DFT results

Formula	Symmetry	System	Method	Resistivity at 300 K [μΩ cm]	measured
GeRhZr₄	I422, #97	-	DFT-r2SCAN	101	-
S₄SbSc₄	I4/m, #87	-	DFT-PBEsol	39	-
CuHfRhZn	I4̄m2, #119	-	DFT-r2SCAN	60	-
Hf₄O	Pm3̄m, #221	-	DFT-r2SCAN	22	-
AgCaGe₂Pt	I4̄m2, #119	-	DFT-r2SCAN	28	-
PtPdNi2Si2	P4mm	-0.8% uniaxial strain along [001]	DFT-r2SCAN	11	-
C₂Si₂TiW₃	P3m1, #156	-	DFT-r2SCAN	76	-
MAX-phase AlNTi₂	-	[0001]–[112̄0] shear strain: +2.25%	DFT-r2SCAN	19	unstrained AlNTi2 (P63/mmc): resistivity = 39 μΩ cm (295 K)
Al₅NiY	P4/mmm, #123	-	DFT-PBEsol	11	-
AgCu₂Ni	P2/m, #10	-	DFT-PBEsol	3	-
BaGaPdZn	R3m, #160	-	DFT-PBEsol	37	-
Cu₂Ga₂ScY	P3̄m1, #164	-	DFT-PBEsol	26	-